Simulation summary

DFT-LDA gives monoclinic Y₄InGa₃Se₂ (space group Pm, #6) (remark: doubtful: it includes the strain energy of another functional's geometry) a mixing enthalpy with respect to R3̄m Y₂Ga₂Se and R3̄m Y₂In₂Se of 12.03 meV per atom. DFT (PBEsol) gives cubic Mn₃CdN (space group Pm3̄m, #221) (remark: not the ground state) a bulk modulus B0 of 204 GPa. DFT (PBEsol) predicts that FeSnF6 (space group R-3) has a density of states N(E) averaged over approximately EF ± 0.2 eV of 0.606 states/eV per atom, a degree of spin polarisation around EF of -94.90 % and a largest atomic spin magnetic moment of 3.595 μ_B. DFT (r2SCAN) gives tetragonal Sr₃Co₂O₆ (space group I4/mmm, #139) a computed band gap of 0.00 eV. r2SCAN+D3(BJ) predicts that trigonal ordered Sn₀.₅Si₀.₁₂₅Ge₀.₃₇₅ (space group P3m1, #156) has a volume of 28.0 A^3/atom. DFT (PBEsol) predicts that tetragonal Cu₂AgZn (space group P4/mmm, #123) (remark: without LO-TO splitting) has a maximum zone-center phonon frequency (no LO-TO splitting) of 210 cm^-1. MS-B86bl predicts that tetragonal CaNiZnSi₂ (space group I4̄m2, #119) has an enthalpy of formation of -0.39 eV per atom. DFT (r2SCAN) gives ScTiCuGa (space group P4mm) an enthalpy of formation of -0.37 eV per atom. r2SCAN+D3(BJ) predicts that monoclinic Sc₃AsS₂Se₄ (space group Cm, #8) (uniaxial strain ∥ [010]: +1.5%) has a maximum distance from As to its first-shell neighbors of 2.532 Å and a mean transverse strain ε_trans of -0.345 %. As measured, CaTiSiO5 (titanite, P21/c) has a formation enthalpy of -2603 kJ/mol (298 K). r2SCAN+D3(BJ)-ATM gives sphene (CaTiSiO₅) (space group C2/c, #15) an enthalpy of formation of -3.36 eV per atom. DFT (PBEsol) predicts that monoclinic Zr₃Ir₆Fe₂Co (space group C2/m, #12) has a mixing enthalpy with respect to P4/mmm ZrIr₂Co and P4/mmm ZrIr₂Fe of -1.943 meV per atom, a polycrystalline Poisson's ratio ν (Hill average) of 0.283, a longitudinal wave speed cL in a polycrystal of 5.207 km s⁻¹, an aggregate shear-wave velocity VS of 2.865 km s⁻¹ and a ΘD (elastic) of 389.3 K. Measurements on Al0.8In0.2N (alloy, P63mc) find a band gap of 4.44 eV (film, in the basal plane, 300 K, spectroscopic ellipsometry). hybrid DFT (HSE06) gives InAl4N5 (space group R-3m) (+1.6% biaxial strain in the (0001) plane) a computed minimum direct band gap of 4.362 eV.